First-principles data

Crystal	Space group	Case	Method	Lowest direct HSE06+G0W0 bandgap [eV]	Minimum direct gap minus fundamental gap (G0W0 on HSE06) [eV]	observed
ordered KHg₀.₅Zn₀.₅H₂	No. 121	-	G₀W₀@HSE06	5.27	0.14	-
Mg2GaSbN4	Pmn21	-	G₀W₀@HSE06	3.34	0.00	-
Na13Sn4TcO18	C2	start: HSE06	G₀W₀@HSE06	2.67	0.00	-
W₂Cr₃O₁₅	No. 82	start: HSE06	G₀W₀@HSE06	4.54	0.00	-
KNa13LaTcSi4O20	I-4	start: HSE06	G₀W₀@HSE06	4.28	0.00	-
MoRb₄S₅	No. 4	start: HSE06	G₀W₀@HSE06	1.98	0.08	-
BiAgF₄	No. 141	-	G₀W₀@HSE06	6.59	0.12	-
CsGa3Te8Cl12	P1	start: HSE06	G₀W₀@HSE06	1.99	0.01	-
Na4CdO3	I-4m2	-	G₀W₀@HSE06	3.71	0.00	-
K₄PbO₅	No. 2	start: HSE06	G₀W₀@HSE06	3.99	0.01	-
AgNaF₂	No. 194	-	G₀W₀@HSE06	5.72	0.39	-
Bi₂CdAu₂Cs₂	No. 12	start: HSE06	G₀W₀@HSE06	2.46	0.28	-
SnHgCs₂	No. 63	start: HSE06	G₀W₀@HSE06	0.96	0.00	-
Cd₃PtO₆H₆F₂	No. 12	-	G₀W₀@HSE06	4.97	0.00	-
VCd₄Na₃S₈	No. 81	start: HSE06	G₀W₀@HSE06	2.42	0.00	-
ordered Rb₀.₅K₀.₅S	No. 189	-	G₀W₀@HSE06	4.67	0.19	-
Ga₄Mg₄AgK₂NOF₂₄	No. 6	start: HSE06	G₀W₀@HSE06	6.45	0.00	-
ZnNa₂OF₂	No. 36	-	G₀W₀@HSE06	6.46	0.04	-
Mo₆TiSe₈	No. 2	start: HSE06	G₀W₀@HSE06	0.30	0.09	-
Bi₂TlRb₂F₁₀	No. 47	start: HSE06	G₀W₀@HSE06	5.51	0.31	-
Mo₃RbSe₃	No. 176	start: HSE06	G₀W₀@HSE06	0.52	0.02	-
chalcopyrite cadmium silicon arsenide	-	-	G₀W₀@HSE06	1.66	0.00	band gap = 1.6 eV
K₂ZnO₃	No. 36	-	G₀W₀@HSE06	5.59	0.07	-
ordered In₀.₅Ga₁.₅O₃	No. 8	-	G₀W₀@HSE06	4.68	0.32	In0.5Ga1.5O3 (alloy, monoclinic beta-Ga2O3 type (dominant), C2/m): band gap = 4.55 eV (film)